Computed values

When RuCu8 (#139) is calculated with N12, the electronic DOS in a window of about ±0.2 eV centered on the Fermi energy is 0.659 states/eV per atom.
When SnMo3Se2Te6 (#156) is calculated with rVV10 (remark: doubtful), the electronic DOS in a window of about ±0.4 eV centered on the Fermi energy is 0.294 states/eV per atom.
When AuBiAs (#156) is calculated with SevenNet-l3i5 (machine-learned potential), the formation energy per atom is -0.02 eV atom⁻¹.
We ran r2SCAN on LaOBr (lanthanum oxybromide) (#129) (pressure: 1 GPa) (remark: without LO-TO splitting) and found that its ω_max(Γ) is 452 cm⁻¹.
We ran PBEsol on Ti2Pt2TlSb (#122) (remark: doubtful) and found that its electron effective mass m* is 0.79 m0.
We ran r2SCAN on La6MoO12 (#148) (biaxially strained by +1.5% in the (10-10) plane, cell otherwise fixed) and found that its static εr is 41.8.
When BaSrCuO2Se (#139) is calculated with PBEsol, the average volume per atom is 18.5 A^3/atom.
We ran r2SCAN on ordered Rb0.5Cs2.5P (#156) and found that its average volume per atom is 45.4 A^3/atom.
We ran r²SCAN+D3(BJ) on ordered In0.25Al0.75Sb (#156) ((11-20) biaxial strain, ε = +3%) and found that its average volume per atom is 31.7 A^3/atom.
When YAlIn2F8 (#2) is calculated with PET-MAD-S 1.6 (machine-learned potential), the K0 is 28 GPa.
When HfTiSi (P4/nmm) is calculated with SCAN (remark: doubtful: it includes the strain energy of another functional's geometry), the formation energy per atom is -0.73 eV atom⁻¹.
When SrAuF5 (#2) is calculated with PET-MAD-S 1.6 (machine-learned potential), the formation energy per atom is -2.50 eV atom⁻¹.
When InPO4 (I-4) is calculated with HSE06, the average volume per atom is 18.1 A^3/atom. Experiment gives InPO4 (Cmcm) a volume of 11.75 Å³/atom (diffraction).
When Ca3Cu2Zn2P4 (#164) is calculated with r2SCAN (remark: without LO-TO splitting), the ω_max(Γ) is 322 cm⁻¹.
We ran r²SCAN+D3(BJ)-ATM+SOC on La4PAsSb2 (#10) and found that its average volume per atom is 31.5 A^3/atom.
When Ca2HfSe4 (#139) is calculated with SevenNet-l3i5 (machine-learned potential), the average volume per atom is 28.4 A^3/atom.
We ran PET-OMat-S (machine-learned potential) on SrCaRh2Ge2 (#99) and found that its min. optical phonon freq. at Γ (imag. as negative) is 106.0 cm⁻¹.
When SnSi5 (Imm2) (-4.5% uniaxial strain along [001]) is calculated with PBEsol, the strain energy per atom is 13.71 meV atom⁻¹ and the uniaxial stress σ (positive in tension) is -4.125 GPa.
When In3GaTe2SeS (#8) (applied [001]–[010] shear of +2.25%) is calculated with HSE06+D3(BJ), the calculated minimum direct band gap is 1.134 eV, the strain energy per atom is 1.174 meV atom⁻¹ and the shear stress component is 0.564 GPa.
When Mg2PbSnS4 (#25) is calculated with r2SCAN, the formation energy per atom is -1.05 eV atom⁻¹.
When Ga2AlBP4 (#38) is calculated with MACE-MPA-0 (machine-learned potential), the average volume per atom is 18.5 A^3/atom.
When CuInCl4 (#82) is calculated with PET-OMAD-S (machine-learned potential) (remark: without LO-TO splitting), the ω_max(Γ) is 310 cm⁻¹.
When ordered AlP0.5As0.5 (#156) is calculated with optB86b-vdW, the calculated minimum direct band gap is 1.849 eV.
When ordered Hf0.5Zr0.5O2 (#65) (biaxially strained by +1.5% in the (100) plane, cell otherwise fixed) is calculated with HSE06, the calculated minimum direct band gap is 5.102 eV.
When silicon-III is calculated with PBEsol (remark: metallic, and in good metals electrons carry most of the heat; the lattice part leaves out scattering by electrons, so may be too high), the min. optical phonon freq. at Γ (imag. as negative) is 149.4 cm⁻¹, the average κL at 300 K is 14.49 W m-1 K-1 and the average κL at 300 K (isotopically pure) is 14.71 W m-1 K-1. Measurements on it find a thermal conductivity of 20 W/(m K) (polycrystal, 300 K, measured total).
We ran LDA on YTi2N3 (#139) (pressure: 6 GPa) and found that its electronic DOS in a window of about ±0.2 eV centered on the Fermi energy is 0.380 states/eV per atom.
We ran PBEsol on TiIrRuAl6 (#99) and found that its electronic DOS in a window of about ±0.2 eV centered on the Fermi energy is 0.515 states/eV per atom, its Voigt–Reuss–Hill shear modulus is 54.65 GPa, its Young's modulus (Voigt–Reuss–Hill average) is 142.2 GPa, its C11 is 231.6 GPa, its C12 is 3.22 GPa and its C13 is 97.50 GPa.
We ran HSE06 on PdZn (#12) and found that its calculated energy band gap is 0.00 eV.
We ran HISS+SOC on CdI2-type tin diselenide and found that its calculated energy band gap is 1.44 eV. When SnSe2 (P-3m1) is measured, the band gap is 1.21 eV (1T layered hexagonal (trigonal), 77.6 K, scanning tunneling spectroscopy).
When Al2S2Te (#109) is calculated with PBEsol, the electron effective mass m* is 0.37 m0.
When SrLaZnIn (#216) is calculated with WC, the electronic DOS in a window of about ±0.2 eV centered on the Fermi energy is 0.688 states/eV per atom and the mean Fermi speed is 3.183 10⁵ m/s.
When CsCaCl3 (cesium calcium chloride) (#127) is calculated with PBEsol, the ρ is 3.031 g/cm³, the average nearest-neighbor distance ⟨dNN⟩ is 2.873 angstrom, the lattice parameter a is 7.556 angstrom, the lattice parameter c is 5.360 angstrom and the average nearest-neighbor distance at the 6-coordinate Ca site is 2.679 angstrom. In experiments on CsCaCl3 (Pm-3m), the density is 2.9 g/cm³.